Calculated properties

With QSGW with the vertex, we obtain for Y3AsN4 [R3m] a fundamental gap from vertex-corrected quasiparticle self-consistent GW of 1.44 eV and a minimum direct band gap from QSGW with vertex corrections of 2.39 eV. Calculations on BeLiP [P63mc] with QSGW with the vertex yield a fundamental gap from vertex-corrected quasiparticle self-consistent GW of 2.43 eV and a minimum direct band gap from QSGW with vertex corrections of 2.78 eV. With QSGW with the vertex, we obtain for SnAl2ZnAs4 [I-4] a fundamental gap from vertex-corrected quasiparticle self-consistent GW of 1.73 eV and a minimum direct band gap from QSGW with vertex corrections of 1.73 eV. With QSGW with the vertex, we obtain for chalcopyrite magnesium silicon arsenide a fundamental gap from vertex-corrected quasiparticle self-consistent GW of 2.23 eV and a minimum direct band gap from QSGW with vertex corrections of 2.23 eV. Experimentally, MgSiAs2 (I-42d) has a band gap of 1.83 eV. With QSGW with the vertex, we obtain for GeSi2As3 [Cm] a fundamental gap from vertex-corrected quasiparticle self-consistent GW of 0.94 eV and a minimum direct band gap from QSGW with vertex corrections of 1.36 eV. With QSGW with the vertex, we obtain for SnGeTeSe [R3m] a fundamental gap from vertex-corrected quasiparticle self-consistent GW of 0.68 eV and a minimum direct band gap from QSGW with vertex corrections of 0.68 eV. Calculations on In2Te3Se2 [C2/m] with QSGW with the vertex yield a fundamental gap from vertex-corrected quasiparticle self-consistent GW of 1.74 eV and a minimum direct band gap from QSGW with vertex corrections of 1.96 eV. Calculations on BaPbF6 (barium hexafluoroplumbate) [R-3] with QSGW with the vertex yield a fundamental gap from vertex-corrected quasiparticle self-consistent GW of 8.51 eV and a minimum direct band gap from QSGW with vertex corrections of 8.89 eV. Calculations on GaBP2 [I-42d] with QSGW with the vertex yield a fundamental gap from vertex-corrected quasiparticle self-consistent GW of 1.90 eV and a minimum direct band gap from QSGW with vertex corrections of 2.01 eV. With QSGW with the vertex, we obtain for zincblende Sn0.5Si0.5 a fundamental gap from vertex-corrected quasiparticle self-consistent GW of 1.13 eV and a minimum direct band gap from QSGW with vertex corrections of 1.32 eV. With QSGW with the vertex, we obtain for BeZn3Se4 [I-42m] a fundamental gap from vertex-corrected quasiparticle self-consistent GW of 3.63 eV and a minimum direct band gap from QSGW with vertex corrections of 3.63 eV. With QSGW with the vertex, we obtain for GaZn2AgSe4 [I-4] a fundamental gap from vertex-corrected quasiparticle self-consistent GW of 2.09 eV and a minimum direct band gap from QSGW with vertex corrections of 2.09 eV. With QSGW with the vertex, we obtain for TiSi2O6 [C2] a fundamental gap from vertex-corrected quasiparticle self-consistent GW of 8.39 eV and a minimum direct band gap from QSGW with vertex corrections of 8.46 eV.